Computed values

triclinic Ga₁₅CdCu₁₆Se₁₆S₁₅I [P1, triclinic]
functional: r2SCANh
volume: 21 Å³/atom

LuMg2 [Cmcm]
functional: r²SCAN
density: 5.02 g/cm³
energy above competing phases: 29 meV/atom
cohesive energy: 2.60 eV/atom
states at Fermi level: 0.55 per eV per atom

Bi2Se3 [P63mc]
functional: r2SCAN+rVV10
energy of formation: -0.4 eV/atom
measured: Bi2Se3 (R-3m): formation enthalpy -139.6 kJ/mol (powder, 298 K, EMF of concentration cells)

cubic Ni₇Hf [Fm3̄m, cubic]
functional: r²SCAN
net moment: 0.4 μB/atom